Calculated properties

beta-germanium nitride [P63/m] by HSE06@PBE => calculated band gap E_g 3.26 eV
orthorhombic tungsten ditelluride, neutral Te vacancy (VTe) (site 3 of 4), 24-atom cell, Te-rich by rev-vdW-DF2 (remark: doubtful: it includes the strain energy of another functional's geometry) => E_f 2.63 eV
PdNiSi2 [Pmn21], Fe substituting for Pd, 1 in 8 by PBEsol => mean density of states in a window of roughly ±0.4 eV centred on E_F 0.284 states/eV per atom
CrNiSe2 [P-3m1], N atom occupying a Se lattice site (NSe), 1 in 18 by PBEsol => substitution energy 0.91 eV
Ga3As2Sb [Imm2] by HSE06@PBE => calculated band gap E_g 0.81 eV
Ca2PdCd [Amm2] by PBE => mean density of states in a window of roughly ±0.2 eV centred on E_F 0.588 states/eV per atom, mean carrier speed at the Fermi energy 4.861 10⁵ m/s
ordered Si0.5Ge0.5 (100) surface [Pmma], 9.9 Å film, hydrogen-capped by PBE => E_vac − E_CBM 3.44 eV
beta-yttrium disilicate by PBEsol => atomic volume 13.0 Å^3/atom [observed: volume 12.91 Å³/atom (100 K, diffraction)]
Ge3SiO8 [P2/m] by CHGNet 0.3.0 (machine-learned potential) => atomic volume 9.3 Å^3/atom
IrPt4 [I4/m] by PBE => unit-cell parameter a 6.243 Å, unit-cell edge length c 3.945 Å, ρ 21.00 g cm⁻³, average distance from each atom to its closest neighbor 2.776 Å, shortest interatomic distance d_min 2.774 Å
ordered PbS0.5Te0.5 (11-20) surface [R-3m], 8.7 Å film by r2SCAN => ionization potential 4.84 eV
rock-salt PbTe [Fm-3m], (001) surface, 6.4 Å film by HSE06 (remark: doubtful: the k-points may have missed a band edge, or a crossing of bands) => E_vac − E_CBM 3.03 eV [observed: PbTe (Fm-3m): electron affinity 4.6 eV (photoemission)]
magnesium telluride (10-10) surface [P63mc], 11.8 Å film by PBEsol => γ_surf 0.41 J/m2
NbReS3Te [P3m1], P atom occupying a Te lattice site (PTe), 1 in 4 by PBE+D3(BJ) => substitution energy -1.01 eV
PdCu7 [Pmmm] by LDA => mean density of states in a window of roughly ±0.4 eV centred on E_F 0.299 states/eV per atom
Al5P4As [R3m], neutral P-on-Al antisite (site 2 of 5), 70-atom cell by PBE => calculated largest gap near E_F 1.124 eV, calculated HOMO-LUMO energy gap ΔE_HL 0.276 eV
zinc-blende MgSe [F-43m], (110) surface, 16.8 Å film by PBEsol => calculated band gap E_g 2.65 eV [observed: bulk MgSe (zinc blende, F-43m): band gap 4.05 eV (300 K)]
ordered GaP0.5As0.25Sb0.25 [R3m] by PBEsol => ΔE_f -0.26 eV atom⁻¹
NaBeAs [P63/mmc] by SCAN => calculated lowest direct bandgap 1.925 eV
diamond (carbon) by SevenNet-0 (machine-learned potential) => longitudinal sound velocity v_l (polycrystalline) 14.71 km/s, v_t (polycrystal) 8.849 km/s, Debye temperature from elastic wave velocities 1632 K [observed: longitudinal speed of sound 18000 m/s (diamond), transverse speed of sound 12.8 km/s (diamond), Debye temperature 1860 K (diamond)]
iron palladium (11-20) surface [R-3m], 6.7 Å film by EAM (force field) => γ_surf 1.82 J/m2
TiGeO4 (010) surface [Cmmm], 9.8 Å film by PBE => average distance from each atom to its closest neighbor 1.900 Å, film thickness (nucleus to nucleus) 9.018 Å, shortest interatomic distance d_min 1.827 Å
fcc platinum (001) surface, 13.9 Å film by WC (remark: doubtful: it includes the strain energy of another functional's geometry) => γ_surf 2.27 J/m2 [observed: Pt (Fm-3m): mean surface energy 2.28 J/m² (solid at melting point)]
periclase (magnesium oxide) by AM05 => calculated largest gap near E_F 4.681 eV, calculated HOMO-LUMO energy gap ΔE_HL 4.681 eV [observed: band gap 7.8 eV (rock-salt, approximate)]
ordered In0.5Al0.5As0.5Sb0.5 [R3m], neutral As vacancy (VAs), 28-atom cell by r2SCAN => mean density of states in a window of roughly ±0.4 eV centred on E_F 0.355 states/eV per atom
SnCSi22 [P1] by r2SCAN => average distance from C to its 4 nearest neighbors 1.992 Å
ferroelectric orthorhombic hafnium oxide, Nb atom occupying a Hf lattice site (NbHf), 1 in 8 by PBEsol (remark: doubtful) => substitution energy 3.48 eV
hexagonal lithium iodide, S atom occupying an I lattice site (SI), 1 in 18 by PBEsol => calculated largest gap near E_F 3.977 eV, calculated HOMO-LUMO energy gap ΔE_HL 0.199 eV [observed: LiI (P63mc): optical gap 6.12 eV (film, exciton spectrum)]
MgScInC2 [P-4m2] by PBEsol => bulk modulus B_0 87 GPa
W2GeSi3 [Aem2], Al substituting for Si (next to 5 Si and 5 W), 5.56% Al by LDA => mean density of states in a window of roughly ±0.4 eV centred on E_F 0.175 states/eV per atom
Mg4PdZn (100) surface [C2/m], 20.1 Å film by PBE => mean density of states in a window of roughly ±0.2 eV centred on E_F 0.353 states/eV per atom
Ti3CN2 (001) surface [Immm], 9.0 Å film by PET-OMAD-S (machine-learned potential) => γ_surf 2.83 J/m2